DFT results

| Crystal | Space group | System | Method | Remark | Result | measured |
|---|---|---|---|---|---|---|
| rhombohedral Al2As2Ga3P3 | R3m | - | PBE | doubtful: it includes the strain energy of another functional's geometry | formation energy -0.5 eV per atom | - |
| alpha-dirhodium trioxide | - | (0001)-oriented surface, 7.0 Å thick film | HSE06 | doubtful: the step to a band edge, which was taken from another method's bands, may not hold here | calculated smallest direct gap 1.847 eV | bulk Rh2O3 (III, Pbca): band gap = 1.2 eV |
| rhombohedral MgO2Zn | R3m | (11-20)-oriented surface, 6.5 Å thick film | HSE06@PBE | - | calculated smallest direct gap 3.866 eV | MgO2Zn (alloy, P63mc): band gap = 4.5 eV (film) |
| trigonal AlInPSb | P3m1 | tin at the indium position (SnIn), 1 of 9 replaced | r2SCAN | doubtful | density of states within about 0.4 eV of the Fermi level 0.135 states/eV per atom | - |
| Ag3Cu3Sn2 | Pm | - | AM05 | doubtful: it includes the strain energy of another functional's geometry | formation energy 0.0 eV per atom | - |
| orthorhombic Hf2N5Ti3 | Immm | (001)-oriented surface, 22.9 Å thick film | PBEsol | - | surface energy 3.2 J/m² | - |
| hexagonal CaEu | P-6m2 | - | MACE-MPA-0 (machine-learned potential) | - | volume 43 Å³ per atom | - |
| monoclinic HfSi2Ti | P2_1/m | - | PBE | - | density of states within about 0.2 eV of the Fermi level 0.288 states/eV per atom | - |
| monoclinic CdI4Mg | C2/m | - | PBE+D3(BJ) | - | bulk modulus 18 GPa | - |
| tetragonal BaO4SrTi | I4mm | (100)-oriented surface, 9.8 Å thick film | PBE | doubtful: it includes the strain energy of another functional's geometry | surface energy 0.9 J/m² | - |
| monoclinic HfN6Ti3Zr2 | C2/m | (100)-oriented surface, 4.7 Å thick film | PBEsol | - | mean distance to the nearest neighbour 2.054 Å; distance between the film's outermost nuclei 3.203 Å; shortest distance between two atoms 1.979 Å | - |
| orthorhombic AlAs3Ga2 | Imm2 | (010)-oriented surface, 18.3 Å thick film | LDA | - | electron affinity 4.4 eV | - |
| Cu (copper) | - | (001)-oriented surface, 14.3 Å thick film | PBEsol | - | work function 4.7 eV | work function = 4.6 eV (single crystal, (001) face) |
| monoclinic Ge2HfO8Sn | C2 | neutral germanium-site vacancy (VGe) (site 1 of 2), 24-atom supercell | PBEsol | doubtful: it relaxed to a cell whose proportions differ from the given one's by over 8% | net spin moment of the cell 3.999 μB; largest spin moment on one atom 0.557 μB | - |
| trigonal Ga4N3P | P3m1 | cadmium at the gallium position (CdGa) (site 2 of 4), 1 of 16 replaced | r2SCAN | - | lattice constant a 3.340 Å; lattice constant c 11.25 Å; mean distance from the doped site to its 3 nearest neighbours 2.210 Å; change in volume per atom 1.606 % | - |
| hexagonal AgO2Sc | P6_3/mmc | neutral oxygen-site vacancy (VO), supercell size: 32 atoms, reference: pure elements | PBE | - | formation energy 4.4 eV | - |